Computed values

Q: What does HSE06 give for Hg3In2Te4 (space group C2/c)?
A: The calculated direct gap Eg^dir is 1.01 eV.

Task: estimate the HSE06 result for RbNdS2 (space group R-3m) (remark: 4f levels left out).
Answer: calculated direct gap Eg^dir 3.54 eV

Q: What does HSE06 give for CaGa2O(BO3)2 (space group R32)?
A: The calculated direct gap Eg^dir is 5.79 eV.

Task: estimate the HSE06 result for Cs2Tl3I5Br2 (space group P4/mmm).
Answer: calculated direct gap Eg^dir 1.31 eV

As measured, InBr (Cmcm) has a smallest direct gap of 2.33 eV (2 K, polarised reflection).
Q: What does HSE06 give for InBr (space group Cmcm)?
A: The calculated direct gap Eg^dir is 1.68 eV.

Q: What does HSE06 give for CsSrBr3 (space group P4/mbm)?
A: The calculated direct gap Eg^dir is 5.60 eV, the ρ is 3.66 g/cc and the decomposition energy (negative if stable) is -7 meV atom⁻¹.

Q: What does r2SCAN+U give for MnPdF6 (space group R-3)?
A: The calculated direct gap Eg^dir is 1.86 eV.

Measurements on AgAlTe2 (I-42d) find a band gap of 2.35 eV.
Task: estimate the HSE06 result for AgAlTe2 (space group P41212).
Answer: calculated direct gap Eg^dir 2.04 eV

Q: What does HSE06 give for KCaSb (space group F-43m)?
A: The calculated direct gap Eg^dir is 2.26 eV.

Q: What does r²SCAN give for Sr2NiH5 (space group I4mm)?
A: The calculated direct gap Eg^dir is 0.51 eV.

Q: What does r2SCAN+D4 give for P3O2F11 (space group P1) (NSP calculation)?
A: The calculated direct gap Eg^dir is 6.93 eV.

Experiment gives NbOI2 (C2) an optical gap of 1.74 eV (nanostructure, 100 nm, optical absorption).
Task: estimate the HSE06+D3 result for NbOI2 (space group C2).
Answer: calculated direct gap Eg^dir 1.81 eV, calculated band-gap energy (incl. SOC) 1.64 eV, ρ 5.86 g/cc and decomposition energy (negative if stable) -31 meV atom⁻¹

Task: estimate the HSE06 result for Rb2ThF6 (space group P-62m).
Answer: calculated direct gap Eg^dir 8.78 eV

Task: estimate the HSE06 result for Zn3FeSe4 (space group P-4m2).
Answer: calculated direct gap Eg^dir 2.71 eV

Task: estimate the r2SCAN+U result for Rb2MgCrF6 (space group I4/mmm).
Answer: calculated direct gap Eg^dir 2.44 eV

Task: estimate the r2SCAN+U result for CoF2 (space group P42/mnm).
Answer: calculated direct gap Eg^dir 3.87 eV

Task: estimate the HSE06 result for KHBPO5 (space group Cc).
Answer: calculated direct gap Eg^dir 7.46 eV

Task: estimate the HSE06 result for K2GeH6 (space group Fm-3m).
Answer: calculated direct gap Eg^dir 2.44 eV

Q: What does HSE06 give for Th2N2S (space group P-3m1)?
A: The calculated direct gap Eg^dir is 2.60 eV.

Task: estimate the r²SCAN result for Ba2Ag2NiO2Se2 (space group I4/mmm).
Answer: calculated direct gap Eg^dir 0.52 eV

Task: estimate the r2SCANh result for ScBN2 (space group I-42d).
Answer: calculated direct gap Eg^dir 2.30 eV, ρ 4.08 g/cc and decomposition energy (negative if stable) 508 meV atom⁻¹

In experiments on SnO2 (Pbcn), the band gap is 3.74 eV (film, optical transmission).
Q: What does HSE06 give for scrutinyite-type SnO2?
A: The calculated direct gap Eg^dir is 3.13 eV.

Q: What does r2SCAN+rVV10 give for Rb2OSeCl4 (space group Cmcm)?
A: The calculated direct gap Eg^dir is 3.45 eV.

Task: estimate the HSE06 result for K3Cu3As2 (space group R-3m).
Answer: calculated direct gap Eg^dir 2.05 eV

Task: estimate the HSE06 result for MnO3Cl (space group Cmc2_1).
Answer: calculated direct gap Eg^dir 2.97 eV

Q: What does HSE06 give for LaCuTiO4 (space group Cmme)?
A: The calculated direct gap Eg^dir is 2.08 eV.

Q: What does GGA-PBEsol give for Cs2PbHf2O6 (space group I4/mmm)?
A: The calculated direct gap Eg^dir is 2.47 eV.

Task: estimate the HSE06 result for K3Ag3As2 (space group R-3m).
Answer: calculated direct gap Eg^dir 1.64 eV

Q: What does HSE06 give for MnTc2O8 (space group C2/c)?
A: The calculated direct gap Eg^dir is 2.72 eV.

Q: What does HSE06 give for spinel HgCr2O4?
A: The calculated direct gap Eg^dir is 3.09 eV.

In experiments on HfTiO4 (Pbcn), the density is 7.21 g/cm³.
Task: estimate the HSE06 result for HfTiO4 (space group P2/c).
Answer: calculated direct gap Eg^dir 5.03 eV, ρ 7.29 g/cc and decomposition energy (negative if stable) 27 meV atom⁻¹

Task: estimate the r²SCAN result for Li2GeVO5 (space group P4/nmm).
Answer: calculated direct gap Eg^dir 1.56 eV